* Fe9Zn (R-3m, No. 166), (01-18) slab: DFT (r2SCAN) work function Φ 3.78 eV
* BaLa2O4 (P63mc): r2SCAN+rVV10 V/N 17.6 Å3/atom
* HfTi2Hg4 (I4mm): DFT (r2SCAN) V/N 19.6 Å3/atom
* Ag2CdO4 (I41/amd): hybrid DFT (HSE06) calculated minimum vertical gap between the valence and conduction bands 2.27 eV
* RbCuGaSb2O8 (Pm, No. 6): DFT (r2SCAN) maximum magnetic moment on an individual atom 0.70 Bohr magnetons, magnetisation μ0M 0.00 T, energy advantage of parallel spin alignment over the best alternative arrangement -12 meV per magnetic atom
* HgCdGeS4 (Pc, No. 7): HSE06+D3 V/N 23.4 Å3/atom
* CaMgSnS4 (Pnma, No. 62), (120) slab: r2SCAN+rVV10 surface formation energy 0.61 J m⁻²
* stannite Cu2ZnSnS4: r2SCANh E_form -0.61 eV/atom [experimental value: Cu2ZnSnS4 (I-4): formation enthalpy -467.6 kJ/mol]
* Hg2ZnTe3 (Cc, No. 9): hybrid DFT (HSE06) calculated minimum vertical gap between the valence and conduction bands 0.66 eV, bandgap calculated with spin–orbit coupling (SOC) 0.36 eV
* Ba4Tb8Rh12Ir11 (P2/m, No. 10): DFT (r2SCAN) modulus of rigidity (G) 46 GPa, Young's modulus (Y) 124 GPa
* Li4Cu2AsP (Pmn2_1, No. 31), neutral Cu vacancy (V_Cu), Cu-rich: DFT (r2SCAN) formation enthalpy 1.00 eV
* CuBe5O6 (P42/mmc), (103) surface: r2SCAN+U surface formation energy 1.89 J m⁻²
* BaThSbS (P4/nmm, No. 129), (001) slab: r2SCAN+rVV10 work function Φ 1.85 eV
* Zr3Ni6Si2 (Im-3m, No. 229), (310) slab: DFT (r2SCAN) surface formation energy 2.38 J m⁻²
* NiPt3Sn4 (P-3m1, No. 164): DFT (PBEsol) net spin moment 0.00 μB/atom
* NiAlSi (F-43m, No. 216), H interstitial (H_i): DFT (r2SCAN) effective volume of one added hydrogen atom 2.8 Å3, change in total magnetization of the cell upon insertion of one H atom 0.00 Bohr magnetons
* MgCdTe2 (Pna2_1, No. 33), carriers: holes: hybrid DFT (HSE06) smallest eigenvalue of the HSE06 hole effective mass tensor 0.78 m₀, largest eigenvalue of the HSE06 hole effective mass tensor 1.00 m₀, assured DOS mass md* for holes from HSE06 0.85 m₀, HSE06 hole complexity factor 1.0, assured Nv*K* for holes (HSE06) 1.0, minimum vertical separation between the two highest valence bands near the VBM (HSE06) 0.03 eV
* Sr3MgCdSb2Te2 (P2/m, No. 10): r2SCAN+rVV10 V/N 33.2 Å3/atom
* V3Te3I (P3m1): r2SCAN+D4 B0 31 GPa
* Ti5Ga2C3 (R-3m): DFT (r2SCAN) E_form -0.90 eV/atom
* Fe2Pd (P6_3/mmc, No. 194): DFT (r2SCAN) calculated electronic band gap 0.00 eV
* WIr6 (P6_3/m, No. 176), (21-30) slab: DFT (r2SCAN) work function Φ 5.26 eV
* NbPt7B (P4/mcc, No. 124): DFT-LDA V/N 14.5 Å3/atom
* K3Bi2V3O12 (C2/c): DFT (r2SCAN) crystal density 4.62 g/cm³, E_hull (compound itself excluded from the hull) -22 meV atom⁻¹, atomization energy per atom 5.05 eV/atom